First-principles data

Compound & Symmetry & System & Method & Remark & Result & lab value \\
\hline
Cu3CdZn2Te6 & P3m1 & - & r2SCAN & - & ρ$_{calc}$ 5.998 g/cc; average distance from each atom to its closest neighbor 2.600 Å; a-axis length 4.226 Å; unit cell dimension c 21.47 Å; avg. NN distance at the Te site (4 neighbors) 2.625 Å & - \\
tungsten(VI) oxytetrachloride & I4 & (001) in-plane biaxial strain of -1% & rVV10 & - & volume per atom 23 Å^3/atom & unstrained WOCl4 (I4): volume = 23.94 Å³/atom (diffraction) \\
Nb4TiMo3 & P4/mmm & - & PET-MAD-S 1.6 (machine-learned potential) & - & lowest optical phonon frequency at Γ (imaginary shown as negative) 55.04 cm^-1 & - \\
ordered Ge$_{0.125}$Si$_{0.875}$ & R3m & - & HSE06 & - & theoretical lowest direct band-gap energy E$_{dir}$ 1.987 eV & - \\
Hg$_3$SeTe$_2$ & C2 & - & PET-MAD-S 1.6 (machine-learned potential) & - & volume per atom 32 Å^3/atom & - \\
ordered Mg$_{0.5}$Cd$_{0.5}$O & R3m & - & HSE06 & doubtful & hole eff. mass (directional harmonic avg.) 0.952 m_e & - \\
LaSiAl$_3$ & I4mm & - & PBEsol & - & compression modulus 81 GPa & - \\
marcasite-type ruthenium ditelluride & Pnnm & - & HSE06 & - & volume per atom 23 Å^3/atom & volume = 22.66 Å³/atom (diffraction) \\
ordered Mg$_{0.5}$Hg$_{0.5}$S$_{0.75}$Se$_{0.25}$ & R3m & - & PBEsol & - & compression modulus 55 GPa & - \\
Sc$_6$As$_2$PSe$_3$ & C2/m & ε_[100] = +2.4%, uniaxial & OFR2 & - & volume per atom 20 Å^3/atom & - \\
Ga$_3$Al$_3$P$_2$As$_4$ & P3m1 & - & LDA & - & hole eff. mass (directional harmonic avg.) 0.206 m_e & - \\
rock-salt tantalum monocarbide & - & ε_[110] = +1.5%, uniaxial & HSE06 & - & DOS within ~0.2 eV of E$_F$ 0.253 states/eV per atom; Fermi-surface average of v$_F$ 11.78 10⁵ m/s; elastic strain energy 3.990 meV atom⁻¹; σ$_{uniaxial}$ (tensile > 0) 7.754 GPa & - \\
ZrAl3-type Pd$_3$In & I4/mmm & (100) in-plane biaxial strain of -2% & r2SCAN & - & lowest optical phonon frequency at Γ (imaginary shown as negative) 98.42 cm^-1 & - \\
Zr2Cu3In2 & R-3m & - & r2SCAN & - & volume per atom 18 Å^3/atom & - \\
Nb2S & P4/nmm & +1% uniaxial strain along [110] & r2SCAN+D3(BJ) & - & ⟨ε$_⊥$⟩ -0.272 % & - \\
TiAuAl$_2$ & P4/mmm & - & PBEsol & - & compression modulus 136 GPa & - \\